We ran r²SCAN+D3(BJ) on V4Se3S5 in Cm and found that its magnetic moment per atom is 0.34 μB/atom. When a (010)-oriented surface of RbSbF3Br in P-1 (d_slab = 13.6 Å) is calculated with HISS, the calculated band gap is 5.34 eV. We ran r²SCAN+rVV10 on a Ta dopant on a Se site in β-gallium monoselenide (site fraction 1/16) and found that its total spin magnetic moment of the cell is 1 μ_B and its maximum spin magnetic moment on a single atom is 0.618 μ_B. We ran DFT (PBEsol) on intermetallic Fe3Co3Ni2 in Fmmm and found that its elastic Debye temperature θ_D is 499.3 K. When Pd2SeS in P4_2 is calculated with DFT (PBEsol), the formation energy is -0.36 eV per atom. We ran DFT (PBEsol) on intermetallic Fe6Co in R-3m and found that its minimum optical phonon frequency ω_min at the Γ point (imaginary modes negative) is 190.8 cm⁻¹. We ran DFT (PBEsol) on a Fe dopant on a Ni site (16-fold site) in AuBe5-type Ni5U (site fraction 1/20) (remark: doubtful) and found that its a is 6.682 Å, its ⟨d⟩ from the doped site to its 16 NNs is 2.797 Å and its relative variation of the volume per atom is 0.450 %. When a Ni dopant on a vanadium site in zircon-type lutetium vanadate (site fraction 1/6) is calculated with PBE0 (remark: doubtful), the calculated widest gap in the density of states around E_F is 0.891 eV. When undoped LuVO4 (I41/amd) is measured, the band gap is 3.79 eV (normal-incidence reflectance maximum).